DFT results

cubic ZrO2 [Fm-3m] was studied in PBE0, where its calculated lowest direct bandgap equals 6.141 eV. In experiments on ZrO2 (monoclinic, P21/c), the smallest direct gap is 5.3 eV (electron energy loss spectroscopy).
orthorhombic W2S3Se [Pmm2] ([001] axis strained by +2%, remaining dimensions unchanged) was studied in optB86b-vdW, where its calculated lowest direct bandgap equals 1.266 eV.
Within LDA, orthorhombic SnGeS2 [Cmc21] is found to have a calculated lowest direct bandgap of 0.897 eV.
Within HSE03, a two-dimensional (2D) nanosheet of WMoS3Se is found to have a calculated lowest direct bandgap of 1.971 eV.
GeSi3O8 [Cmmm] (-1.5% biaxial strain in the (001) plane) was studied in HSE06@PBE, where its calculated lowest direct bandgap equals 6.138 eV.
Within HSE06@PBE, triclinic PbGe5Si10 [P1] (remark: doubtful: the step to a band edge, which was taken from another method's bands, may not hold here) is found to have a calculated lowest direct bandgap of 0.894 eV.
Within PBE+D3(BJ), copper(I) bromide-IV is found to have a calculated lowest direct bandgap of 0.933 eV. In experiments on CuBr (F-43m), the band gap is 3.08 eV.
Within GW (G0W0 from LDA), trigonal BaMg2Bi2 [P-3m1] is found to have a calculated lowest direct bandgap of 0.915 eV.
monoclinic Sn2Ge2Se3Te [Pm] was studied in LDA, where its calculated lowest direct bandgap equals 0.523 eV.
Within PBEsol0, orthorhombic Pb3WO5BrCl [Cmcm] (ε_biax = -2% in the (010) plane) is found to have a calculated lowest direct bandgap of 4.343 eV.
Within PBE0, tetragonal Na3V6N11 [P4bm] (uniaxial strain ∥ [100]: -3%) is found to have a calculated lowest direct bandgap of 2.836 eV.
Within HSE06, Al2CS [P3m1] (-2.4% biaxial strain in the (11-20) plane, other dimensions held) is found to have a calculated lowest direct bandgap of 3.370 eV.
Within PBE0@PBE, GaAl4P5 [Imm2] (+1% uniaxial strain along [010]) is found to have a calculated lowest direct bandgap of 2.920 eV.
Within HSE06@PBE, a two-dimensional (2D) nanosheet of Sb2AsPO8 is found to have a calculated lowest direct bandgap of 5.048 eV.
Within HSE06, ferroelectric lithium niobate is found to have a calculated lowest direct bandgap of 4.933 eV. Experiment gives it a smallest direct gap of 4.0 eV (single crystal, 298 K, direct transition).
Within r2SCAN, orthorhombic barium zinc oxysulfide [Cmcm] (uniaxial strain ∥ [100]: -2%) is found to have a calculated lowest direct bandgap of 3.068 eV.
trigonal Pb3SnNb2O9 [P-3m1] was studied in PBE0, where its calculated lowest direct bandgap equals 3.059 eV.
Within r2SCAN0, orthorhombic barium titanate [Amm2] (uniaxial strain ∥ [010]: -1.5%) is found to have a calculated lowest direct bandgap of 4.841 eV. Measurements on unstrained BaTiO3 (P4mm) find a smallest direct gap of 3.05 eV (298 K, optical absorption).
A two-dimensional (2D) nanosheet of PTeSbSe2 (in the PTeAsSe2 lattice) was studied in HSE06, where its calculated lowest direct bandgap equals 0.765 eV.
tetragonal CdHgBr4 [P-4m2] was studied in PBEsol+D3(BJ), where its calculated lowest direct bandgap equals 1.599 eV.
A two-dimensional (2D) nanosheet of GeNBr (in the SnNBr lattice) was studied in HSE06@PBE, where its calculated lowest direct bandgap equals 1.743 eV.
rhombohedral MgZnO2 [R-3m] (-4.5% (0001) biaxial strain, out-of-plane dimension fixed) was studied in GW (G0W0 from PBEsol), where its calculated lowest direct bandgap equals 5.758 eV. In experiments on MgZnO2 (alloy, P63mc), the band gap is 4.5 eV (film).
Within HSEsol, trigonal lanthanum yttrium oxide [P3m1] is found to have a calculated lowest direct bandgap of 5.955 eV.
Within PBEsol, matlockite (PbFCl) [P4/nmm] is found to have a calculated lowest direct bandgap of 3.354 eV. In the lab, PbFCl (P4/nmm) shows a band gap of 5.2 eV (single crystal, reflection spectroscopy).
Within HSE03, hexagonal ScAgO2 [P63/mmc] is found to have a calculated lowest direct bandgap of 3.919 eV.
Within GW (G0W0 from PBE), 1T-tin diselenide [P-3m1] (uniaxial strain ∥ [1-100]: +1.5%) is found to have a calculated lowest direct bandgap of 1.125 eV. Experiment gives unstrained SnSe2 (CdI2 type, P-3m1) a smallest direct gap of 1.97 eV (single crystal, 77 K, allowed direct transitions, optical absorption edge).
CdZn3O4 [P3m1] was studied in PBE, where its calculated lowest direct bandgap equals 0.181 eV. Experimentally, CdZn3O4 (alloy, P63mc) has a band gap of 2.46 eV (film, near-band-edge luminescence).
Within HSE06@PBE, orthorhombic SnSiO4 [Cmmm] (at a pressure of 6 GPa) is found to have a calculated lowest direct bandgap of 4.428 eV.
MgZn2Se3 [P3m1] was studied in HSE06@PBE, where its calculated lowest direct bandgap equals 2.687 eV.
Within PBE, monoclinic Ge5Si11 [Pm] (ε_biax = +2% in the (010) plane) (remark: doubtful: the gap is so narrow that the bands may be crossed or inverted) is found to have a calculated lowest direct bandgap of 0.350 eV.
orthorhombic In2Ga2Se3Te [Fmm2] (sheared by +5.4% between the [010] and [001] axes) was studied in vdW-DF-C09 (remark: doubtful: the gap is so narrow that the bands may be crossed or inverted), where its calculated lowest direct bandgap equals 0.312 eV.
tetragonal CdMnSe2 [I41/amd] was studied in HSE06, where its calculated lowest direct bandgap equals 0.594 eV and its largest local magnetic moment (spin contribution) equals 4.511 μ_B.